Computed values

## Ca2NdMg4Ge4 (calcium neodymium magnesium germanide) (Immm)
DFT-PBEsol results
remark: 4f levels left out
calculated bandgap energy: 0.0 eV

## delafossite AlAgO2 (R-3m)
r²SCAN+rVV10 results
calculated bandgap energy: 1.9 eV
expt.: band gap = 3.2 eV (3-layer polytype, powder, diffuse reflectance)

## V3WB4 (vanadium tungsten boride) (Amm2)
DFT-r2SCAN results
calculated bandgap energy: 0.0 eV

## intermetallic Sm3Sc3Pd2Pt (P-62m)
BEEF-vdW results
remark: 4f levels left out
calculated bandgap energy: 0.0 eV

## RaAcGaO4 (I4mm)
GW (G0W0@r²SCAN) results
calculated bandgap energy: 4.8 eV

## PbZn4Cl12 (P312)
DFT-HSE06 results
calculated bandgap energy: 2.7 eV

## double perovskite ScPb2SbO6
DFT-HSE06 results
calculated bandgap energy: 3.9 eV

## MgGaF3 (magnesium gallium fluoride) (Pm-3m)
GW (G0W0@r²SCAN) results
calculated bandgap energy: 6.6 eV

## beta-MoMgO4
G0W0 with spin-orbit coupling results
calculated bandgap energy: 6.5 eV
expt.: optical gap = 4.97 eV (the energy at which the edge's Urbach tails converge, from 100 to 500 K, by optical absorption, on a single crystal)

## 1T-VS2
DFT-PBE results
calculated bandgap energy: 0.0 eV

## K3Cu4Se4 (P2/m)
DFT-PBE results
calculated bandgap energy: 0.0 eV

## SiNI (Pca2_1)
DFT-HSE06 results
calculated bandgap energy: 3.6 eV

## SnPb2ClF5 (P4mm)
HSE06+D3 results
calculated bandgap energy: 3.7 eV

## Sr2YNbO6 (strontium yttrium niobium oxide) (P2_1/c)
DFT-r2SCAN results
calculated bandgap energy: 3.8 eV
expt.: band gap = 3.9 eV (powder, diffuse reflectance)

## BiCu3S3 (P212121)
r²SCAN+rVV10 results
calculated bandgap energy: 0.9 eV
expt.: band gap = 1.2 eV (wittichenite)

## LaCuTe2 (lanthanum copper telluride) (P2_1/c)
DFT-HSE06 results
calculated bandgap energy: 1.3 eV

## h-BN
r²SCAN+rVV10 results
calculated bandgap energy: 4.7 eV
expt.: band gap = 6.4 eV (hexagonal, approximate)

## TlSbO3 (P-31c)
DFT-HSE06 results
calculated bandgap energy: 3.2 eV

## KBr2F (P-6m2)
DD-r²SCANH with spin-orbit coupling results
calculated bandgap energy: 4.5 eV

## Ni11Bi3As10 (nickel bismuth arsenide) (R-3m)
DFT-r2SCAN results
calculated bandgap energy: 0.0 eV

## VInO4-III
r²SCAN+rVV10 results
calculated bandgap energy: 3.6 eV

## intermetallic WIr (P4/mmm)
DFT-PBE results
calculated bandgap energy: 0.0 eV

## ordered In0.5Al0.5F2 (C2/c)
DD-r²SCANH with spin-orbit coupling results
calculated bandgap energy: 4.1 eV

## GaVO4 (gallium vanadium oxide) (Cmcm)
DFT-HSE06 results
calculated bandgap energy: 4.8 eV

## Li2PbF6 (P42/mnm)
DFT-HSE06 results
calculated bandgap energy: 5.4 eV

## Cu3TaTe4 (copper tantalum telluride) (P-43m)
DD-RSH-CAM with spin-orbit coupling results
calculated bandgap energy: 1.7 eV

## La2C2Te (P2_1/c)
DFT-HSE06 results
calculated bandgap energy: 0.0 eV

## Rb2ScInO4 (rubidium scandium indium oxide) (P2/m)
DFT-r2SCAN results
calculated bandgap energy: 3.5 eV

## TaCu3Te2Se2 (Cmm2)
HSE06+D3 results
calculated bandgap energy: 1.4 eV

## Ta2NbCl7 (tantalum niobium chloride) (I4/mmm)
DD-r²SCANH with spin-orbit coupling results
calculated bandgap energy: 1.6 eV

## Cu2B3N3I2 (P321)
DFT-HSE06 results
calculated bandgap energy: 3.4 eV

## HoAl3C3 (holmium aluminum carbide) (P6_3/mmc)
DFT-r2SCAN results
remark: 4f levels left out
calculated bandgap energy: 0.2 eV